Calculated properties

With DFT (PBEsol), we obtain for SnCo2SeS2 (C2/m) a V/N of 16 Å^3/atom. With revTPSS, we obtain for Al2Zr2TeSe (P4mm) (+1% biaxial strain in the (110) plane) a V/N of 22 Å^3/atom. Calculations on MoTaTi<sub>2</sub>C<sub>3</sub> (P-1) (P-1 atomic arrangement with 80% mixed pairs) with DFT (r2SCAN) yield a V/N of 12 Å^3/atom. Measurements on SnCu3 (Cmcm) at ambient pressure find a volume of 14.29 Å³/atom (293 K, diffraction). With AM05, we obtain for γ-SnCu<sub>3</sub> (Fm-3m) (under an applied pressure of 8 GPa) a V/N of 13 Å^3/atom. Calculations on Ag5In2Sn2 (P-3m1) (at 0.5 GPa) with DFT (r2SCAN) yield a V/N of 21 Å^3/atom. With MACE-MPA-0 (machine-learned potential), we obtain for Ca<sub>2</sub>Cs<sub>2</sub>PAs (Pmma) a V/N of 35 Å^3/atom. With SevenNet-0 (machine-learned potential), we obtain for NdSH (P4/nmm) a V/N of 17 Å^3/atom. Calculations on C<sub>7</sub>Si<sub>5</sub> (Pm) with MS-PBEl yield a V/N of 9 Å^3/atom.